{"compound": "hexagonal LaAu2Sn", "space_group": "#194", "method": "r2SCAN", "La 5d contribution to N(E_F) in states per eV per La atom": 0.76, "La 4f contribution to N(E_F) in states per eV per La atom": 0.078, "Au 5d contribution to N(E_F) in states per eV per Au atom": 0.10, "Sn 5s contribution to N(E_F) in states per eV per Sn atom": 0.049, "Sn 5p contribution to N(E_F) in states per eV per Sn atom": 0.66}
{"compound": "triclinic Ta6S", "space_group": "#2", "method": "r2SCAN", "single-crystal elastic constant C24 [GPa]": -4.5, "single-crystal elastic constant C25 [GPa]": 14.9, "single-crystal elastic constant C26 [GPa]": -8.0, "single-crystal elastic constant C34 [GPa]": 5.5, "single-crystal elastic constant C35 [GPa]": -22.1, "single-crystal elastic constant C36 [GPa]": 6.3}
{"compound": "tetragonal Cu6TiMoSe8", "space_group": "#111", "method": "r2SCAN", "Cu 3d contribution to N(E_F) in states per eV per Cu atom": 0.061, "Ti 3d contribution to N(E_F) in states per eV per Ti atom": 0.015, "Mo 4d contribution to N(E_F) in states per eV per Mo atom": 0.81, "Se 4p contribution to N(E_F) in states per eV per Se atom": 0.080}
{"compound": "orthorhombic NpAl4", "space_group": "#74", "method": "r2SCAN", "largest sphere-integrated spin magnetic moment [μ_B]": 3.63}
{"compound": "trigonal Rb3Np2PuTe6", "space_group": "#162", "method": "r2SCAN+rVV10", "4p orbital population per Rb atom (occupied states)": 6.0, "occupied Rb 4p band center relative to the valence band maximum [eV]": -11.74, "6d orbital population per Np atom (occupied states)": 1.9, "5f orbital population per Np atom (occupied states)": 4.2, "occupied Np 5f band center relative to the valence band maximum [eV]": -0.57, "6d orbital population per Pu atom (occupied states)": 2.1}
{"compound": "cubic Cu6SnWSe8", "space_group": "#216", "method": "r2SCAN", "volume per atom [Å^3/atom]": 22.5}
{"compound": "orthorhombic Gd2CuO4", "space_group": "#64", "method": "r2SCAN", "principal EFG component V_zz at the Gd site [×10²¹ V/m²]": -6.53, "Gd-site field-gradient asymmetry parameter": 0.84, "magnitude of C_Q(Gd) [MHz]": 201, "frequency of the uppermost Gd NQR line [MHz]": 111, "principal EFG component V_zz at the Cu site [×10²¹ V/m²]": -2.91, "Cu-site field-gradient asymmetry parameter": 0.06}
{"compound": "rhombohedral HgHfS2", "space_group": "#160", "method": "r2SCAN+rVV10", "in-plane (ab) hole effective mass [m0]": 0.58, "m_h* along c [m0]": 16}
{"compound": "rhombohedral Co3GaAl3", "space_group": "#166", "method": "r2SCAN", "D_calc [g/cm³]": 6.06}
{"compound": "triclinic MgCr3(SO4)3(SeO4)3", "space_group": "#1", "method": "r2SCAN+U", "Pugh ratio (K/G)": 1.55, "longitudinal wave velocity [km s⁻¹]": 5.56, "shear wave velocity [km s⁻¹]": 3.27, "average sound velocity [km s⁻¹]": 3.63, "Debye temperature (Θ_D) [K]": 457, "glass limit of κ_lat [W m-1 K-1]": 1.2}
{"compound": "monoclinic SrNi2F8", "space_group": "#5", "method": "r2SCAN+U", "magnitude of C_Q(Ni) [MHz]": 24.4, "frequency of the uppermost Ni NQR line [MHz]": 12.7}
{"compound": "trigonal Gd6MnSi2S14", "space_group": "#143", "system": "155Gd Mössbauer spectroscopy", "method": "r2SCAN", "mean IS (vs. SmPd3 source) [mm/s]": 0.60}
{"compound": "monoclinic NaTbSiS4", "space_group": "#11", "method": "r2SCAN", "remark": "4f levels left out", "energy above hull (E_hull) [meV per atom]": 0.0, "D_calc [g/cm³]": 3.55}
{"compound": "hexagonal MoTe2", "space_group": "#187", "method": "r2SCAN with spin–orbit coupling", "magnitude of the valence-band spin splitting [meV]": 29, "energy separation of the spin-split conduction bands [meV]": 0.00}
{"compound": "tetragonal YMg3Pd12", "space_group": "#123", "method": "r2SCAN", "E_f [eV atom⁻¹]": -0.56}
{"compound": "orthorhombic Pt14CuGa", "space_group": "#38", "method": "r2SCAN", "E_f [eV atom⁻¹]": -0.11}
{"compound": "orthorhombic Rh3Bi14", "space_group": "#70", "method": "r2SCAN+rVV10", "calculated E_gap with SO coupling [eV]": 0.00, "experiment": "band gap = 0 eV (a metal, no gap)"}
{"compound": "monoclinic C7H8S", "space_group": "#14", "method": "HSE06", "calculated energy band gap [eV]": 4.72}
{"compound": "Ca5RhAu4", "space_group": "P4/mmm", "method": "r2SCAN", "single-crystal elastic constant C11 [GPa]": 88.4, "single-crystal elastic constant C12 [GPa]": 43.9, "single-crystal elastic constant C13 [GPa]": 45.6, "single-crystal elastic constant C33 [GPa]": 83.0, "single-crystal elastic constant C44 [GPa]": 28.2, "single-crystal elastic constant C66 [GPa]": 26.8}
{"compound": "K2TlScCl6", "space_group": "R3", "method": "r2SCAN with spin–orbit coupling", "r2SCAN-calculated gap including spin-orbit effects [eV]": 3.68}
{"compound": "hexagonal Ni2HfSi", "space_group": "#194", "method": "r2SCAN", "average atomic basin volume of nickel from Bader analysis [Å³]": 13.5, "average atomic basin volume of hafnium from Bader analysis [Å³]": 12.7, "average atomic basin volume of silicon from Bader analysis [Å³]": 14.1}
{"compound": "cubic Zr2FeCo", "space_group": "#225", "method": "r2SCAN", "fractional change in magnetic moment per fractional change in volume": 2.14, "bulk modulus −V(∂P/∂V) [GPa]": 133}
{"compound": "Ce2Pd3Si3", "space_group": "Pmmn", "method": "r2SCAN", "E_f [eV atom⁻¹]": -0.95}
{"compound": "tetragonal PuSn2", "space_group": "#141", "method": "r2SCAN", "single-crystal elastic constant C11 [GPa]": 98.0, "single-crystal elastic constant C12 [GPa]": 46.9, "single-crystal elastic constant C13 [GPa]": 43.0, "single-crystal elastic constant C33 [GPa]": 80.0, "single-crystal elastic constant C44 [GPa]": 27.4, "single-crystal elastic constant C66 [GPa]": 49.6}
{"compound": "monoclinic Rb2LiUSe4", "space_group": "#10", "method": "r2SCAN+rVV10", "unsigned on-site spin magnetic moment (U, w/ SOC) [μ_B]": 1.19}
{"compound": "tetragonal CaAg2O4", "space_group": "#88", "method": "r2SCAN", "band-gap shift per unit pressure [meV/GPa]": 11.5, "calculated V(dE_g/dV) [eV]": -1.24, "calculated dE_g^dir/d ln V [eV]": -1.68, "bulk modulus −V(∂P/∂V) [GPa]": 108}
{"compound": "orthorhombic Y3AsS2", "space_group": "#71", "method": "r2SCAN", "E_f [eV atom⁻¹]": -2.14}
{"compound": "tetragonal TiRh5Ga2", "space_group": "#139", "method": "r2SCAN", "rigidity modulus [GPa]": 107, "tensile modulus [GPa]": 279, "Poisson's coefficient ν": 0.30, "D_calc [g/cm³]": 10.6, "bulk modulus −V(∂P/∂V) [GPa]": 230, "universal anisotropy index (5G_V/G_R + K_V/K_R − 6)": 0.69}
{"compound": "Fe2O(SO4)2·7H2O", "space_group": "P-1", "method": "r2SCAN+U+rVV10", "single-crystal elastic constant C24 [GPa]": -2.3, "single-crystal elastic constant C25 [GPa]": 0.8, "single-crystal elastic constant C26 [GPa]": -1.0, "single-crystal elastic constant C34 [GPa]": -10.7, "single-crystal elastic constant C35 [GPa]": 0.9, "single-crystal elastic constant C36 [GPa]": 3.3}
{"compound": "orthorhombic Ag2FeGeSe4", "space_group": "#31", "method": "r2SCAN", "principal EFG component V_zz at the Ag site [×10²¹ V/m²]": -4.44, "Ag-site field-gradient asymmetry parameter": 0.58, "principal EFG component V_zz at the Fe site [×10²¹ V/m²]": -12.4, "Fe-site field-gradient asymmetry parameter": 0.37, "principal EFG component V_zz at the Ge site [×10²¹ V/m²]": 0.92, "Ge-site field-gradient asymmetry parameter": 0.79}
{"compound": "SnTeO4", "space_group": "Pnc2", "method": "HSE06", "calculated energy band gap [eV]": 2.94}
{"compound": "Rb2SiSe4", "space_group": "C2/m", "method": "r2SCAN+rVV10", "b-axis hole mass m_h,b [m0]": 0.48, "hole effective mass at 8 degrees from the crystallographic c direction [m0]": 3.1, "m* of holes at 8° from the normal to (100) [m0]": 16}